Simulation summary

Q: What does PET-OMAD-S (machine-learned potential) give for ZnMgI$_2$ (P6$_3$/mmc, hexagonal)?
A: The energy of formation is -0.6 eV per atom.

Q: What does GAM give for Cs$_2$Te (Fm-3m, cubic)?
A: The calculated band gap is 1.3 eV.
When Cs2Te (Pnma) is measured, the band gap is 3.3 eV.

Task: estimate the DFT-PBEsol result for IrRhAl2 (Cmme).
Answer: bulk modulus 211 GPa

Q: What does DFT-PBEsol give for In$_3$Ru (P4$_2$/mnm, tetragonal) (remark: without LO-TO splitting)?
A: The top optical phonon is 249 cm⁻¹.

Task: estimate the r2SCAN+D4 result for zinc-blende ZnS (F-43m, cubic).
Answer: volume 19 Å³ per atom
As measured, ZnS (F-43m) has a volume of 19.09 Å³/atom (diffraction).

Q: What does DFT (LDA) give for SnPt$_6$Sb (Fm-3m, cubic)?
A: The density of states within about 0.2 eV of the Fermi level is 0.516 states/eV per atom.

Q: What does DFT-PBEsol give for CdFrCl$_3$ (Pm-3m, cubic)?
A: The Poisson's ratio (Hill average) is 0.299, the longitudinal speed of sound in a polycrystal is 3.373 km/s, the transverse speed of sound in a polycrystal is 1.806 km/s and the elastic Debye temperature is 196.4 K.

Task: estimate the WC result for AlTl$_2$AgF$_6$ (Fm-3m, cubic).
Answer: lowest optical phonon at the zone centre (negative if imaginary) -35.33 cm⁻¹

Q: What does DFT-r2SCAN give for A15 SnTa$_3$ (uniaxial [111] strain of -0.5%) (remark: doubtful: the k-mesh, or the interpolation on it, may be too coarse)?
A: The energy relative to the unstrained cell is 0.011 meV/atom and the uniaxial stress, positive in tension is 0.102 GPa.

Q: What does r2SCAN+D3(BJ) give for AsP$_5$ (Cm, monoclinic)?
A: The lowest optical phonon at the zone centre (negative if imaginary) is 88.07 cm⁻¹, the mean lattice thermal conductivity at 300 K is 22.08 W/(m K) and the mean lattice thermal conductivity at 300 K with a single isotope of each element is 22.08 W/(m K).

Task: estimate the DFT-HSE06 result for NaSrBa$_2$ (F-43m, cubic).
Answer: density of states within about 0.2 eV of the Fermi level 1.234 states/eV per atom, elastic constant C11 6.37 GPa, elastic constant C12 7.55 GPa and elastic constant C44 4.50 GPa

Q: What does DFT-r2SCAN give for NaMgAsO4 (I-4) (at 20 GPa)?
A: The volume is 11 Å³ per atom.

Task: estimate the DFT (LDA) result for Cu$_2$MgGeSe$_4$ (I-42m, tetragonal).
Answer: energy of formation -0.5 eV per atom

Q: What does revPBE0 give for SnSi5 (I-4m2) (+3% uniaxial strain along [001], other dimensions held)?
A: The calculated band gap is 1.5 eV.

Q: What does r2SCAN+D4 give for Si2CN4 (Aea2) (+1% biaxial strain in the (001) plane) (remark: without LO-TO splitting)?
A: The top optical phonon is 2307 cm⁻¹.

Q: What does DFT-PBEsol give for Nb$_4$CSb$_2$P (P-3m1, trigonal)?
A: The lowest optical phonon at the zone centre (negative if imaginary) is 83.01 cm⁻¹.

Q: What does DFT-HSE06 give for L12 Ni3Pd (Pm-3m)?
A: The energy of formation is -0.2 eV per atom.

Task: estimate the DFT-HSE06 result for ZrO (P-62m) (on the lattice of TiO).
Answer: calculated band gap 0.0 eV

Task: estimate the DFT-PBEsol result for L12 NbZn3 (Pm-3m).
Answer: density of states within about 0.2 eV of the Fermi level 0.342 states/eV per atom, mean Fermi velocity 5.546 10⁵ m/s, Drude plasma energy (mean over directions) 4.592 eV and resistivity times mean free path, ρλ (mean over directions) 14.63 10⁻¹⁶ Ω m²

Task: estimate the DFT-r2SCAN result for LuYO$_3$ (Pnma, orthorhombic).
Answer: longest distance from Y to its first shell of neighbours 2.618 Å

Q: What does DFT-r2SCAN give for SbAlO2S (P4mm)?
A: The lowest optical phonon at the zone centre (negative if imaginary) is -56.85 cm⁻¹.

Q: What does DFT-r2SCAN give for Al$_2$Ti$_6$O (Fm-3m, cubic)?
A: The longitudinal speed of sound in a polycrystal is 7.225 km/s, the transverse speed of sound in a polycrystal is 3.844 km/s and the elastic Debye temperature is 518.0 K.

Task: estimate the AM05 result for Al$_3$GaN$_3$As (Pm, monoclinic) (uniaxial [100] strain of +1.6%).
Answer: volume 13 Å³ per atom

Q: What does DFT-HSE06 give for CaSr$_3$O$_4$ (Pm-3m, cubic) (uniaxial [001] strain of +1%)?
A: The density is 4.604 g/cm³, the mean distance to the nearest neighbour is 2.538 Å, the shortest distance from Ca to its first shell of neighbours is 2.538 Å, the longest distance from Ca to its first shell of neighbours is 2.569 Å and the mean transverse strain is -0.226 %.

Task: estimate the DFT-PBEsol result for AlIn$_4$As$_3$Sb$_2$ (R3m, rhombohedral) ((0001) in-plane biaxial strain of +1.5%).
Answer: calculated band gap 0.0 eV

Task: estimate the DFT-HSE06 result for PtPdNb (I4mm, tetragonal) (remark: doubtful: differences from other cells or methods may come from unequal k-meshes, smearings or other settings).
Answer: lowest optical phonon at the zone centre (negative if imaginary) 130.4 cm⁻¹

Q: What does GW (G₀W₀@r2SCAN) give for K2NbSbO6 (Fm-3m)?
A: The calculated smallest direct gap is 4.355 eV.

Q: What does DFT-PBEsol give for SnGe$_2$SiTe$_8$ (P-4, tetragonal)?
A: The bulk modulus is 14 GPa.

Task: estimate the SG4 result for Sr2WAlO6 (Fm-3m).
Answer: volume 12 Å³ per atom

Q: What does DFT-r2SCAN give for Zn4S3Se (P-4m2) (at 16 GPa)?
A: The calculated band gap is 3.0 eV.

Q: What does DFT-HSE06 give for Hf$_2$S (P6$_3$/mmc, hexagonal) ((10-10) in-plane biaxial strain of -1.2%)?
A: The calculated band gap is 0.0 eV.

Q: What does TASK give for VGdO$_4$ (P4/nbm, tetragonal)?
A: The net moment is 1.2 μB per atom.